First-principles data

Compound, Space group, Case, Functional, Result, measured
AgNiS2, P63/mmc, +2.25% biaxial strain in the (0001) plane, r2SCAN, lattice constant a 3.435 Å; lattice constant c 14.14 Å; density 5.300 g/cm³; mean distance to the nearest neighbour 2.318 Å; shortest distance from Ag to its first shell of neighbours 2.368 Å; longest distance from Ag to its first shell of neighbours 2.368 Å, -
orthorhombic Bi2SbTe4, "Imma, orthorhombic", -, r2SCAN, lattice constant a 8.869 Å; lattice constant b 12.41 Å; lattice constant c 9.014 Å; density 7.031 g/cm³; mean distance to the nearest neighbour 3.127 Å, -
TiTaRe3, Fmm2, at 20 GPa, r2SCAN, lattice constant a 3.061 Å; lattice constant b 4.424 Å; lattice constant c 21.49 Å; density 17.97 g/cm³; mean distance to the nearest neighbour 2.619 Å; shortest distance from Ta to its first shell of neighbours 2.680 Å, -
monoclinic In3AlGaP2As3, "Pm, monoclinic", -1.6% uniaxial strain parallel to [001], HSE06, lattice constant a 7.173 Å; lattice constant b 4.155 Å; lattice constant c 16.84 Å; density 4.860 g/cm³; mean distance to the nearest neighbour 2.487 Å; shortest distance from Al to its first shell of neighbours 2.426 Å, -
orthorhombic Fe2CoNiGe8, "Immm, orthorhombic", -, PBEsol, lattice constant a 6.081 Å; lattice constant b 8.053 Å; lattice constant c 8.054 Å; density 6.823 g/cm³; mean distance to the nearest neighbour 2.281 Å, -
trigonal GaAl3AsSb3, "P3m1, trigonal", -, r2SCAN, lattice constant a 4.275 Å; lattice constant c 14.09 Å; density 4.400 g/cm³; mean distance to the nearest neighbour 2.593 Å, -
monoclinic In2Al2Ga2Te5Se, "Cm, monoclinic", +1.5% uniaxial strain parallel to [010], HSE06+D3, lattice constant a 17.85 Å; lattice constant b 4.167 Å; lattice constant c 10.73 Å; density 4.901 g/cm³; mean distance to the nearest neighbour 2.615 Å; shortest distance from Ga to its first shell of neighbours 2.428 Å, -
Ga2AlB2N5, R3m, -, r2SCAN, lattice constant a 2.944 Å; lattice constant c 36.09 Å; density 4.745 g/cm³; mean distance to the nearest neighbour 1.698 Å, -
monoclinic FeAuSb4, "P2/m, monoclinic", ε_biax = -3% in the (001) plane, r2SCAN, lattice constant a 5.217 Å; lattice constant b 3.798 Å; lattice constant c 6.632 Å; density 9.350 g/cm³; mean distance to the nearest neighbour 2.515 Å; shortest distance from Fe to its first shell of neighbours 2.449 Å, -
monoclinic silver(I) carbonate, -, +1.5% uniaxial strain parallel to [100], r2SCAN, lattice constant a 3.220 Å; lattice constant b 9.656 Å; lattice constant c 4.875 Å; density 6.053 g/cm³; mean distance to the nearest neighbour 1.599 Å; shortest distance from C to its first shell of neighbours 1.288 Å, "Ag2CO3 (P21/m): a = 4.852, b = 9.553, c = 3.255 Å (diffraction structure refinement, on the paper's own axes); unstrained Ag2CO3 (P21/m): density = 6077 kg/m³ (298 K)"
Sr2Cu2Al, R-3m, -1.2% biaxial strain in the (0001) plane, r2SCAN, lattice constant a 4.217 Å; lattice constant c 27.83 Å; density 3.828 g/cm³; mean distance to the nearest neighbour 2.678 Å; shortest distance from Cu to its first shell of neighbours 2.468 Å; longest distance from Cu to its first shell of neighbours 2.566 Å, -
rhombohedral SnSi3O6, "R3, rhombohedral", "R3 ordering, 54% unlike pairs", r2SCAN+rVV10, lattice constant a 4.602 Å; lattice constant c 19.44 Å; density 4.178 g/cm³; mean distance to the nearest neighbour 1.796 Å, -
In3AlP2Sb2, Amm2, -1% uniaxial strain along [100], r2SCAN, lattice constant a 4.302 Å; lattice constant b 8.618 Å; lattice constant c 12.34 Å; density 4.915 g/cm³; mean distance to the nearest neighbour 2.568 Å; shortest distance from P to its first shell of neighbours 2.441 Å, -
InNbO4, P2/c, -1% biaxial strain in the (001) plane, HSE06, lattice constant a 4.799 Å; lattice constant b 5.732 Å; lattice constant c 5.190 Å; density 6.323 g/cm³; mean distance to the nearest neighbour 1.943 Å; shortest distance from O to its first shell of neighbours 1.868 Å, "InNbO4 (P2/c): a = 4.836, b = 5.771, c = 5.144 Å (powder X-ray diffraction, on the paper's own axes)"
Ga4AlN2As3, R3m, -, r2SCAN, lattice constant a 3.672 Å; lattice constant c 45.53 Å; density 5.235 g/cm³; mean distance to the nearest neighbour 2.170 Å, -
trigonal Ba3Ta2CrO9, "P-3m1, trigonal", +2% uniaxial strain parallel to [0001], r2SCAN, lattice constant a 5.697 Å; lattice constant c 7.162 Å; density 8.001 g/cm³; mean distance to the nearest neighbour 2.178 Å; shortest distance from Cr to its first shell of neighbours 2.047 Å; longest distance from Cr to its first shell of neighbours 2.047 Å, -
monoclinic KCdFBrCl, "Pm, monoclinic", "Pm ordering, 57% unlike pairs", r2SCAN, lattice constant a 7.443 Å; lattice constant b 4.045 Å; lattice constant c 9.734 Å; density 3.487 g/cm³; mean distance to the nearest neighbour 2.456 Å, -
hexagonal PtNi9, "P-6m2, hexagonal", NM calculation, PBEsol, lattice constant a 2.519 Å; lattice constant c 20.09 Å; density 10.88 g/cm³; mean distance to the nearest neighbour 2.447 Å, -
hexagonal Ba2Cu2PAs, "P-6m2, hexagonal", -, r2SCAN, lattice constant a 4.268 Å; lattice constant c 9.217 Å; density 5.796 g/cm³; mean distance to the nearest neighbour 2.759 Å; shortest distance from P to its first shell of neighbours 2.464 Å; longest distance from P to its first shell of neighbours 2.464 Å, -
cubic La3FeIn, "Pm-3m, cubic", -, PBEsol, lattice constant a 5.181 Å; density 7.015 g/cm³; mean distance to the nearest neighbour 2.805 Å, -
Ir3Co4Rh, P4mm, at 3 GPa, r2SCAN, lattice constant a 2.702 Å; lattice constant c 13.70 Å; density 15.19 g/cm³; mean distance to the nearest neighbour 2.530 Å; shortest distance from Ir to its first shell of neighbours 2.584 Å; longest distance from Ir to its first shell of neighbours 2.702 Å, -
Sr2AlBiO6, I4/m, -, HSE06, lattice constant a 5.566 Å; lattice constant c 8.040 Å; density 6.764 g/cm³; mean distance to the nearest neighbour 2.075 Å, -
monoclinic AlBPSb, "Pm, monoclinic", ε_biax = -2% in the (001) plane, r2SCAN, lattice constant a 6.078 Å; lattice constant b 3.648 Å; lattice constant c 6.793 Å; density 4.202 g/cm³; mean distance to the nearest neighbour 2.159 Å; shortest distance from B to its first shell of neighbours 1.958 Å, -
triclinic Cu2HPSe4, "P1, triclinic", -, r2SCAN, lattice constant a 5.336 Å; lattice constant b 5.421 Å; lattice constant c 6.631 Å; density 4.970 g/cm³; mean distance to the nearest neighbour 2.080 Å, -